Computed values

Q: What does RPBE give for rock salt NaCl?
A: The elastic constant C33 is 36.8 GPa, the elastic constant C44 is 12.1 GPa and the elastic constant C66 is 12.1 GPa.
Experiment gives it a C44 of 12.7 GPa (NaCl structure, 298 K, adiabatic) and a C66 of 12.8 GPa (single crystal).

Task: estimate the r2SCANh result for D019 YAl3 [P6_3/mmc].
Answer: volume 19.6 Å³/atom

Task: estimate the rVV10 result for CrB-type NbB [Cmcm].
Answer: lattice constant a 3.320 Å, lattice constant b 8.806 Å and lattice constant c 3.180 Å
When it is measured, a = 3.297, b = 8.722, c = 3.165 Å (on the paper's own axes).

Q: What does revPBE+D3 give for LaVI5O16 [P21/c]?
A: The volume is 15.4 Å³/atom.
In the lab, it shows a volume of 15.52 Å³/atom (293 K, diffraction).

Q: What does B3LYP give for Tl2CdSnSe4 [I-42m]?
A: The volume is 32.1 Å³/atom.

Task: estimate the revPBE result for orthorhombic Sb2Se3 [Pnma] (remark: it relaxed far from the starting structure).
Answer: computed least direct gap 1.04 eV
When it is measured, the smallest direct gap is 1.22 eV.

Task: estimate the r2SCAN+D3 result for BaNiF4 [Cmc2_1] (remark: in its own antiferromagnetic order).
Answer: magnetic moment 0.00 μB/atom

Q: What does rev-vdW-DF2 give for orthorhombic OsB2?
A: The formation energy is -0.20 eV/atom.